Calculated properties

Compound, Space group, System, Theory, Remark, Calculated bandgap energy [eV], expt.
hexagonal ordered Mo0.5W0.5S2, "P-6m2, #187", -, PBE+D3(BJ), -, 0.8, "Mo0.5W0.5S2 (alloy, P63/mmc): band gap 1.4 eV (photoluminescence at ambient conditions)"
monoclinic SnSi5C6, "C2, #5", (100) in-plane biaxial strain of +2.4%, GLLB-SC, -, 2.6, -
monoclinic Ta3W2C5, "C2/m, #12", -, MS2, -, 0.0, -
tetragonal diindium pentatelluride, "I4/m, #87", -, optB88-vdW, -, 0.7, -
hexagonal RuPt, "P-6m2, #187", at p = 6 GPa, AM05, -, 0.0, -
hexagonal SrIn2P2, "P6_3/mmc, #194", +3% strain applied along the [0001] axis, HSE06@PBE, -, 1.1, -
trigonal AuCu2Cl3, "P3m1, #156", -, LDA, -, 0.2, -
cubic ordered In0.75Ga0.25P, "P-43m, #215", -3% strain applied along the [110] axis, PBE, -, 0.5, "In0.75Ga0.25P (P63mc): band gap 1.6 eV (nanostructure, 10 K, photoluminescence assigned to band-to-band emission)"
beta-K2Hg3Ge2S8, -, -3% strain applied along the [100] axis, PBEsol, -, 1.5, unstrained K2Hg3Ge2S8 (C2): band gap 2.7 eV
cubic metallic lithium, "Fm-3m, #225", -, SCAN, -, 0.0, "Li (phase not stated): band gap 0 eV (a metal, no gap)"
Cu2InAlO4, P-3m1, -, HSE03, -, 1.8, -
monoclinic Ge4ScBi3Te10, "Pm, #6", -, PBEsol, doubtful, 0.4, -